First-principles data

Q: What does PBEsol give for the neutral oxygen vacancy in cubic ReO3 (32-atom simulation cell)?
A: The mean radial shift ⟨Δr⟩ of the defect's first neighbours (negative if inward) is 0.019 Å and the maximum atomic displacement in the host lattice is 0.074 Å.

Task: estimate the PBE+D3(BJ) result for sulfur on the nitrogen site (next to 1 Si) in N2 Si1 Zn1 (R3m) (1 in every 14 substituted) (remark: doubtful: it includes the strain energy of another functional's geometry).
Answer: substitution energy 1.95 eV

Task: estimate the r2SCAN result for a sheet of α-SnO (P4/nmm) (2 layers).
Answer: calculated E_gap 1.22 eV
In the lab, SnO (P4/nmm) shows an optical gap of 4.2 eV (nanostructure, 1 layer, electron energy-loss onset).

Task: estimate the PBEsol result for the (110) surface of zinc-blende TiC (F-43m) (14.9 Å film) (remark: doubtful: the gap is so narrow that the bands may be crossed or inverted).
Answer: calculated E_gap 0.14 eV

Q: What does PBEsol give for an As2 W1(100) slab (C2/m) (4.0 Å thick film)?
A: The vacuum work function is 4.60 eV.

Task: estimate the PBE result for a B4 Lu1 Ru1(010) slab (Pbam) (5.7 Å thick film).
Answer: surface energy per unit area 2.93 J m⁻²

Q: What does r2SCAN+rVV10 give for Cd2 Hg1 S5 Zn2 (R3m)?
A: The calculated min. direct gap is 1.007 eV.

Task: estimate the LDA result for the (110) surface of Ni (Fm-3m) (7.3 Å film) (remark: doubtful: it includes the strain energy of another functional's geometry).
Answer: surface energy per unit area 3.40 J m⁻²
Experimentally, Ni (Fm-3m) has a mean surface energy of 2.385 J/m² (high temperature, printed temperature unit doubtful).

Q: What does PBEsol give for carbon on the nitrogen site (site 1 of 6) in Al4 Ga1 In1 N6 (Cm) (1 in every 24 substituted)?
A: The substitution energy is 4.75 eV.

Task: estimate the LDA result for a (110) surface slab of Hf1 S4 Sn1 (film thickness ~8 Å, {100}-oriented with respect to the parent cubic axes, O in place of the outermost S).
Answer: calculated E_gap 0.69 eV

Q: What does LDA give for Ge1 S3 Sb1 Sc1 Se2 Sn1 (P3m1)?
A: The calculated E_gap is 0.57 eV.

Q: What does HSE06@PBE give for a neutral tin antisite on the germanium site (site 1 of 2) in Ge1 N4 Si1 Sn1 (Pm) (28-atom simulation cell)?
A: The calculated widest gap in the density of states around E_F is 2.709 eV and the calculated energy gap between occupied and unoccupied states is 2.709 eV.

Q: What does PBEsol give for FeCo2Ni4 (R-3m)?
A: The E_f is 0.00 eV/atom.

Task: estimate the PET-OMAD-S+D3(BJ) (machine-learned potential) result for S3 Se3 Ti1 Zr2 (R3).
Answer: bulk modulus K 47 GPa

Q: What does PBEsol give for the (100) surface of rutile VO2 (P42/mnm) (4.5 Å film)?
A: The vacuum work function is 5.41 eV.
In the lab, VO2 (P21/c) shows a work function of 4.81 eV.

Task: estimate the LDA result for Ge1 Pt1 Si1 Zr1 (Pmm2) (remark: doubtful: the cell and its end members may not have kept one structure).
Answer: energy of mixing ΔE_mix (reference states: ZrPtSi2 and ZrPtGe2, both in space group Pmma) -0.710 meV per atom

Task: estimate the PBE result for a N2 Sc1 Y1(110) slab (P4/mmm) (16.6 Å thick film).
Answer: surface energy per unit area 0.89 J m⁻²

Q: What does PBE+D3 give for ZnO (F-43m)?
A: The calculated E_gap is 0.65 eV.
Measurements on it find a band gap of 3.27 eV (zinc blende).

Task: estimate the PBEsol result for a C3 Nb1 Si2(11-20) slab (P3m1) (9.4 Å thick film).
Answer: nearest-neighbor distance averaged over all atoms 1.878 Å, vertical distance between the film's topmost and bottommost nuclei 8.154 Å and shortest interatomic contact 1.786 Å

Task: estimate the LDA (VWN) result for a free-standing 2D crystal of ordered Sn0.5Ge0.5Se (Pmc21) (2L).
Answer: calculated min. direct gap 0.871 eV

Q: What does PET-OMat-S+D3(BJ) (machine-learned potential) give for chromium on the tungsten site in Mo1 S2 Se2 W1 (P-6m2) (1 in every 4 substituted)?
A: The substitution energy is 0.17 eV.

Task: estimate the r2SCAN+D3(BJ) result for a free-standing 2D crystal of β-GaSe (2L).
Answer: CBM depth below vacuum 3.65 eV
Experiment gives GaSe (phase not stated) an electron affinity of 3.35 eV.

Task: estimate the r2SCAN result for a Pb1 Te1(010) slab (P63/mmc) (15.5 Å thick film).
Answer: CBM depth below vacuum 4.15 eV
Experiment gives Pb1 Te1 (Fm-3m) an electron affinity of 4.7 eV.

Q: What does LDA give for Y2Ti2GeSi (P4mm)?
A: The lattice parameter along the a axis is 3.958 Å and the cell parameter along the c axis is 7.485 Å.